Computed values

A sheet of WTe2 (+0.8% biaxial strain in its plane) was studied in Stillinger-Weber (force field), where its lowest optical phonon frequency at Γ (imaginary shown as negative) equals 111.2 cm^-1.

Within r2SCAN, TaAs in I41md (remark: without LO-TO splitting) is found to have a highest Γ-point phonon frequency of 258 cm^-1. Experiment gives TaAs (I41md) a highest zone-centre phonon of 260.9 cm⁻¹ (non-centrosymmetric body-centred tetragonal, single crystal, 300 K, polarized Raman scattering).

Within r2SCAN, O4 Ti1 W1 in Pmn2₁ (+1% biaxial strain in the (001) plane) is found to have a V/N of 11 A^3/atom.

Within MACE-MPA-0 (machine-learned potential), InGaAlP3 in Imm2 is found to have a V/N of 23 A^3/atom.

YAlBN3 in P3m1 was studied in PET-OMAD-S (machine-learned potential), where its lowest optical phonon frequency at Γ (imaginary shown as negative) equals -152.2 cm^-1.

Within r²SCAN+D3(BJ), TiWO5 in Pmn21 (+0.8% biaxial strain in the (001) plane) is found to have a calculated VBM–CBM gap of 1.6 eV.

Ag3 Co1 Fe2 O6 in C2/m was studied in r2SCAN, where its highest spin magnetic moment among all atomic sites equals 4.090 Bohr magnetons.

Within HSE06@PBE, Al1 Ga2 N4 Y1 in I4̄ (-1.6% uniaxial strain along [001]) is found to have a calculated VBM–CBM gap of 3.2 eV.

NaYF4 in R-3m was studied in revTPSS, where its calculated VBM–CBM gap equals 7.1 eV.

Within PBEsol, Cu1 O6 Sb1 Sr2 in Fm3̄m (-1% uniaxial strain along [001]) is found to have a D(E) averaged from about 0.2 eV below to about 0.2 eV above EF of 0.329 states/eV per atom, a highest spin magnetic moment among all atomic sites of 0.012 Bohr magnetons, a strain-induced change in total energy of 0.525 meV per atom and a uniaxial normal stress (compression negative) of -1.282 GPa.

Cd3 Pb1 S4 in Cmmm was studied in BLYP, where its D(E) averaged from about 0.2 eV below to about 0.2 eV above EF equals 0.088 states/eV per atom.

Within PBE, Co1 Fe1 Ni1 Pd1 in Pmmm (remark: doubtful) is found to have a D(E) averaged from about 0.2 eV below to about 0.2 eV above EF of 0.785 states/eV per atom.

Ba2InVO6 in P4/mmm was studied in r2SCAN, where its calculated VBM–CBM gap equals 0.0 eV.

Ba2FeTaO6 in P4/mmm (at 3 GPa) was studied in MACE-MPA-0 (machine-learned potential), where its V/N equals 14 A^3/atom.

Li1 O4 Sb1 V1 in P4₃22 was studied in PBE+U, where its V/N equals 13 A^3/atom.

Within PET-MAD-S 1.6 (machine-learned potential), antifluorite dicalcium germanide is found to have a V/N of 31 A^3/atom. Experiment gives Ca2Ge (P63mc) a volume of 31.39 Å³/atom (diffraction).

Within WC, Tl2Cd2Cl3I3 in P-4m2 is found to have a direction-averaged hole mass mh (harmonic mean) of 0.496 m0.

Within r²SCAN+D3(BJ), 1T'-tantalum ditelluride in C2/m (-0.5% biaxial strain in the (001) plane) is found to have a lattice constant a of 14.73 angstrom, a lattice parameter b of 3.643 angstrom, a lattice parameter c of 9.455 angstrom, a theoretical density of 9.180 g cm⁻³, a mean nearest-neighbor separation of 2.733 angstrom and a minimum first-shell distance around Ta of 2.662 angstrom. When TaTe2 (C2/m) is measured, a = 14.76, b = 3.63, c = 9.32 Å (X-ray diffraction at room temperature, on the paper's own axes). When unstrained TaTe2 (C2/m) is measured, the density is 9.4 g/cm³.

Ge3 Ni4 Si1 in Pm was studied in PBEsol, where its D(E) averaged from about 0.2 eV below to about 0.2 eV above EF equals 0.270 states/eV per atom.

Co1 Fe2 Pd1 in P4/mmm (+1.6% uniaxial strain along [100]) was studied in r2SCAN, where its D(E) averaged from about 0.2 eV below to about 0.2 eV above EF equals 0.396 states/eV per atom, its average vF equals 5.009 10⁵ m/s, its spin polarization near the Fermi level equals -44.03 % and its highest spin magnetic moment among all atomic sites equals 3.290 Bohr magnetons.

Within PBE, Co1 Mn1 Ni1 in P3m1 is found to have a V/N of 11 A^3/atom.

Bi2 Ga1 Tl1 in P4/mmm (-1.6% uniaxial strain along [100]) was studied in PBE, where its V/N equals 30 A^3/atom.

HfTiO4 in P-4m2 was studied in PBEsol, where its calculated smallest valence-to-conduction band gap at the same k-point equals 2.434 eV.

BaHfTi2O7 in Imma (at 12 GPa) was studied in r2SCAN, where its V/N equals 12 A^3/atom.

Within Tersoff (force field), C in Fd-3m (-1.5% uniaxial strain along [110]) is found to have a strain-induced change in total energy of 4.950 meV per atom and a uniaxial normal stress (compression negative) of -18.84 GPa.

Within r²SCAN+D3(BJ), B1 aluminum antimonide (remark: doubtful) is found to have an energy per atom referenced to the I4̄m2 structure of -69.94 meV per atom.

Within PW91, wurtzite indium phosphide (+3.6% uniaxial strain along [0001]) is found to have a calculated smallest valence-to-conduction band gap at the same k-point of 0.387 eV. Experimentally, InP (P63mc) has a band gap of 1.42 eV (nanostructure, 300 K, photoluminescence).

Within GW (G₀W₀@PBE), cubic perovskite strontium hafnate (at 3 GPa) is found to have a calculated VBM–CBM gap of 5.6 eV. Experiment gives SrHfO3 (cubic perovskite, Pm-3m) at ambient pressure a band gap of 6.1 eV.

barium zirconium sulfide (BaZrS₃) in P6₃/mmc was studied in PET-OMat-S (machine-learned potential), where its V/N equals 26 A^3/atom.

Within r²SCAN+rVV10, CoAgGe2 in Pmn21 is found to have a D(E) averaged from about 0.2 eV below to about 0.2 eV above EF of 0.372 states/eV per atom.

Within PBEsol, hcp indium is found to have a theoretical density of 7.403 g cm⁻³, a mean nearest-neighbor separation of 3.272 angstrom, a lattice constant a of 3.359 angstrom, a lattice parameter c of 5.270 angstrom and an average of the 12 shortest interatomic distances from the In site of 3.316 angstrom. In the lab, In (A6, I4/mmm) shows a density of 7.31 g/cm³ (298 K).

A sheet of Ga1 In1 S2 (+1% biaxial strain in its plane) was studied in RPBE (remark: doubtful), where its valence band maximum below the vacuum level equals 6.2 eV.